Simulation summary

crystal & space group & system & method & remark & result & observed \\
\hline
LaTaO$_4$ (lanthanum orthotantalate) & C2/c, monoclinic & - & DFT-PBEsol & - & shortest distance between two atoms 1.869 Å & - \\
Ag$_2$AsNa$_4$Sb & Amm2, orthorhombic & - & DFT (r2SCAN) & doubtful: it includes the strain energy of another functional's geometry & formation energy -0.45 eV per atom & - \\
CaHfRb$_2$Se$_4$ (010) surface & C2/m, monoclinic & 8.1 Å film & DFT-PBEsol & - & mean distance to the nearest neighbour 2.795 Å; distance between the film's outermost nuclei 6.716 Å; shortest distance between two atoms 2.490 Å & - \\
MgZn3O4 & P3m1 & La substituting for Mg, 1 in 4 & DFT (LDA) & - & computed widest gap near the Fermi level 0.923 eV; computed gap between filled and empty levels 0.000 eV & Mg0.25Zn0.75O (alloy, wurtzite, P63mc): band gap 3.8 eV (film, 300 K, optical absorption) \\
GdVO$_4$ (gadolinium orthovanadate) & I4$_1$/amd, tetragonal & (110) facet, 5.1 Å film & DFT-PBE & - & largest spin moment on one atom 6.768 μB & - \\
Cl$_2$HfN$_2$Sn & - & 2D sheet & LAK & - & ionization energy 7.37 eV & - \\
Se$_4$SnTi & P2/m, monoclinic & - & DFT (LDA) & - & volume 22.6 Å³ per atom & - \\
BaCu2S2 & I4/mmm & Cs substituting for Ba, 1 in 5 & DFT (r2SCAN) & - & lattice constant a 3.903 Å; lattice constant c 12.79 Å; mean distance from the doped site to its 8 nearest neighbours 3.363 Å; change in volume per atom 2.016 % & - \\
TiNbCu4 & Amm2 & (110) surface, 7.7 Å film & WC & - & work function 3.50 eV & - \\
MgCd2ZnO4 & Pm & neutral Zn-on-Cd antisite (site 1 of 2), 32-atom cell & PBE+D3(BJ) & - & computed widest gap near the Fermi level 0.652 eV; computed gap between filled and empty levels 0.652 eV & - \\
NbWMo2S8 & Pmm2 & neutral S vacancy (site 4 of 4), 24-atom cell, from the pure elements & DFT-PBEsol & doubtful: it includes the strain energy of another functional's geometry & formation energy 3.18 eV & - \\
C54 titanium disilicide (001) surface & Fddd, orthorhombic & 4.3 Å film & DFT (r2SCAN) & doubtful: it includes the strain energy of another functional's geometry & surface energy 1.91 J/m² & - \\
NiCuAl & P3m1 & (11-20) surface, 5.3 Å film & DFT-PBEsol & - & density of states within about 0.2 eV of the Fermi level 0.588 states/eV per atom & - \\
HfSSe & Cm, monoclinic & 2D sheet, 2 layers & GLLB-SC & - & hole mass (harmonic mean over directions) 0.251 m_e & - \\
PdSi (palladium monosilicide) & P2$_1$3, cubic & As$_{Si}$, 1 in 16 & optB88-vdW & - & density of states within about 0.4 eV of the Fermi level 0.363 states/eV per atom & - \\
Fe3Ni2 & C2/m & - & r²SCAN+rVV10 & - & density of states within about 0.2 eV of the Fermi level 0.750 states/eV per atom; spin polarisation near the Fermi level -63.55 %; largest spin moment on one atom 2.882 μB & Fe0.6Ni0.4 (alloy, Fm-3m): ordered moment 2.44 μB (polycrystal, for Fe, 298 K, disordered, neutron scattering) \\
BiSbTe$_3$ & P2$_1$/m, monoclinic & 2D sheet, 1 layer & DFT (LDA) & - & ionization energy 5.31 eV & - \\
CoNiI4 & C2/m & - & rev-vdW-DF2 & - & volume 27.7 Å³ per atom & - \\
MoReS$_3$Se & Pm, monoclinic & 2D sheet, 1 layer & rev-vdW-DF2 & - & density of states within about 0.2 eV of the Fermi level 0.559 states/eV per atom & - \\
B20 AlPt (001) surface & - & 9.7 Å film & DFT (r2SCAN) & - & mean distance to the nearest neighbour 2.538 Å; distance between the film's outermost nuclei 7.995 Å; shortest distance between two atoms 2.498 Å & - \\
SrNi2As2 & I4/mmm & neutral As interstitial, under +1.2% of biaxial strain in the (001) plane (on the ordered crystal's own axes), 25-atom cell & DFT-PBE & - & largest shift of a host atom 1.129 Å & - \\
hcp zinc metal (0001) surface & P6$_3$/mmc, hexagonal & 21.6 Å film & DFT-PBE & doubtful: it includes the strain energy of another functional's geometry & surface energy 0.34 J/m² & surface energy 0.575 J/m² (hcp, single crystal, (0001) face, cleavage) \\
Pb5S3Se2 & C2/m & neutral Pb vacancy (site 3 of 3), 30-atom cell, from the pure elements & DFT (LDA) & doubtful: it includes the strain energy of another functional's geometry & formation energy 2.48 eV & - \\
C$_7$Si$_6$Sn & R3m, rhombohedral & - & DFT-PBE & - & formation energy -0.03 eV per atom & - \\